Simulation summary

Crystal  Symmetry  Case  Method  Computed band gap [eV]  measured
YAgSi  P-62m  -  DFT-PBE  0.00  -
sphalerite zinc(II) selenide  -  -  HSE06@PBE  2.37  band gap 2.8 eV (bulk)
low quartz (silicon dioxide)  -  +1% biaxial strain in the (0001) plane  HSE06@PBE  7.47  unstrained SiO2 (quartz, P3121): band gap 9.0 eV (approximate)
Mg2C  Fm-3m  -  GW (G0W0@PBE)  1.32  -
Ge2O6PbSr  P4/mmm, #123  -  DFT-PBE  0.00  -
Mg3S2Se  P3m1, #156  -  GW (G0W0@PBE)  4.50  -
TaNbP2  Imm2  +4.5% uniaxial strain along [010]  MS2  0.00  -
Ge2SbScTe5  P3m1, #156  -  DFT-HSE06  0.62  -
Ba2O6TiZr  P4/mmm, #123  -  vdW-DF-C09  2.15  Ba2O6TiZr (alloy, Pm-3m): band gap 3.3 eV (diffuse reflectance)
ordered MoS1.5Se0.5  -  two-dimensional structure, +1% biaxial strain in its plane  HSE06@PBE  2.19  -
ReS2Se2Sn  P3m1, #156  -  DFT-PBE  0.00  -
Bi2Te3 (bismuth(III) telluride)  R-3m, #166  +2% biaxial strain in the (0001) plane  HSE06@PBE  0.42  unstrained Bi2Te3 (rhombohedral tetradymite, R-3m): band gap 0.15 eV (spectroscopy)